We ran PBE0 on a neutral cesium vacancy defect in CsSb₂S₄ (P1̄) (28 atoms per supercell) (remark: doubtful) and found that its computed widest gap near the Fermi level is 2.020 eV. In the lab, undoped CsSb2S4 (P-1) shows a band gap of 2.05 eV (experimental gap quoted from McCarthy and Kanatzidis).
We ran GFN1-xTB (tight binding) on a 2D form of WS₂ and found that its computed widest gap near the Fermi level is 2.159 eV and its computed gap between filled and empty levels is 2.159 eV.
When Sr₂ZrTiO₆ (I4/m) is calculated with DFT-PBE, the computed widest gap near the Fermi level is 2.536 eV and the computed gap between filled and empty levels is 2.536 eV.
We ran r2SCAN0 on tellurium replacing chlorine (next to 1 Li) in Cs₂LiInCl₄ (P4mm) (1/16 substitution) (remark: doubtful) and found that its computed widest gap near the Fermi level is 2.292 eV.
When a neutral hafnium vacancy defect in HfSnS₄ (P3̄m1) (24 atoms per supercell) is calculated with DFT-HSE06 (remark: doubtful: the moment doesn't fit the electron count, so bands are partly filled on this k-mesh), the computed widest gap near the Fermi level is 0.370 eV, the computed gap between filled and empty levels is 0.000 eV, the net spin moment of the cell is 3 μB and the largest spin moment on one atom is 0.331 μB.
When ordered AlP₀.₇₅As₀.₂₅ (R3m) is calculated with DFT-PBE, the computed widest gap near the Fermi level is 1.347 eV and the computed gap between filled and empty levels is 1.347 eV.
When a neutral interstitial copper atom in WO₃ (Pm3̄m) (32 atoms per supercell) is calculated with PBE+U, the computed widest gap near the Fermi level is 0.500 eV and the computed gap between filled and empty levels is 0.000 eV. Experiment gives undoped WO3 (P21/c) a band gap of 2.7 eV (indirect).
We ran RPBE on GaP (R3̄m) and found that its computed widest gap near the Fermi level is 0.830 eV and its computed gap between filled and empty levels is 0.830 eV. Experiment gives GaP (F-43m) a band gap of 2.2 eV (p-type).
We ran DFT-PBE on a neutral lithium antisite on the niobium site in tetragonal spinel LiZnNbO₄ (28 atoms per supercell) and found that its computed widest gap near the Fermi level is 1.956 eV and its computed gap between filled and empty levels is 0.000 eV.
When Te substituting for S (site 1 of 3) in HfZrS3Se (P3m1) (1 in 12) is calculated with HSE06@PBE, the computed widest gap near the Fermi level is 1.209 eV and the computed gap between filled and empty levels is 1.209 eV.
When gold replacing magnesium in spinel MgRh₂O₄ (Fd3̄m) (1/8 substitution) is calculated with B3LYP, the computed widest gap near the Fermi level is 1.587 eV and the largest spin moment on one atom is 0.190 μB.
When a neutral aluminum vacancy defect (site 2 of 5) in InAl₅N₆ (Cm) (24 atoms per supercell) is calculated with DFT-PBEsol, the computed widest gap near the Fermi level is 1.454 eV and the computed gap between filled and empty levels is 0.000 eV.
We ran HSE06@PBE on alpha-CsHF₂ and found that its computed widest gap near the Fermi level is 8.808 eV and its computed gap between filled and empty levels is 8.808 eV.
When a neutral oxygen vacancy defect (next to 3 Al and 1 Cu) in ScCu₂AlO₄ (P3̄m1) (32 atoms per supercell) is calculated with DFT-r2SCAN, the computed widest gap near the Fermi level is 2.074 eV and the computed gap between filled and empty levels is 2.074 eV.
When bismuth replacing zirconium in cubic BaZrO₃ (Pm3̄m) (1/8 substitution) is calculated with DFT-PBEsol, the computed widest gap near the Fermi level is 0.975 eV and the computed gap between filled and empty levels is 0.000 eV. In experiments on undoped BaZrO3 (cubic perovskite, Pm-3m), the band gap is 5.3 eV.
We ran mBJ on a neutral sulfur vacancy defect (site 4 of 6) in Cd₅ZnS₆ (P3m1) (48 atoms per supercell) and found that its computed widest gap near the Fermi level is 1.774 eV and its computed gap between filled and empty levels is 1.774 eV.
We ran HSE06@PBE on Ge2SiN4 (P21/m) and found that its computed widest gap near the Fermi level is 4.155 eV and its computed gap between filled and empty levels is 4.155 eV.
We ran DFT-HSE06 on a neutral gallium antisite on the phosphorus site (site 3 of 4) in InGa₃Al₂P₆ (R3) (24 atoms per supercell) (remark: doubtful: the moment doesn't fit the electron count, so bands are partly filled on this k-mesh) and found that its computed widest gap near the Fermi level is 0.862 eV, its computed gap between filled and empty levels is 0.000 eV, its net spin moment of the cell is 1 μB and its largest spin moment on one atom is 0.187 μB.
We ran HSE06@PBE on Zn substituting for Mg in ilmenite-type MgGeO3 (R-3) (1 in 8) and found that its computed widest gap near the Fermi level is 5.133 eV and its computed gap between filled and empty levels is 5.133 eV. As measured, undoped MgGeO3 (Pbca) has an optical gap of 5.68 eV (polycrystal, 295 K, diffuse reflectance).
We ran WC on a neutral tellurium vacancy defect (site 2 of 2) in Mg₂Cd₂STe₃ (Pmm2) (32 atoms per supercell) and found that its computed widest gap near the Fermi level is 1.419 eV and its computed gap between filled and empty levels is 1.419 eV.
We ran DFT-HSE06 on a neutral selenium antisite on the sulfur site (site 1 of 3) in ordered GaSe₀.₆₂₅S₀.₃₇₅ (P3m1) (48 atoms per supercell) and found that its computed widest gap near the Fermi level is 2.005 eV and its computed gap between filled and empty levels is 2.005 eV.
We ran DFT-PBEsol on a neutral thorium antisite on the titanium site in ThTi₂O₆ (C2/c) (36 atoms per supercell) and found that its computed widest gap near the Fermi level is 2.918 eV and its computed gap between filled and empty levels is 2.918 eV.
When a neutral sulfur vacancy defect (next to 3 Mg and 1 Zn) in MgZn₃S₂Se₂ (P3m1) (32 atoms per supercell) is calculated with DFT-r2SCAN, the computed widest gap near the Fermi level is 1.916 eV and the computed gap between filled and empty levels is 1.916 eV.
We ran r2SCAN+D4 on In₂Ga₅AlN₈ (Pm) and found that its computed widest gap near the Fermi level is 1.092 eV and its computed gap between filled and empty levels is 1.092 eV.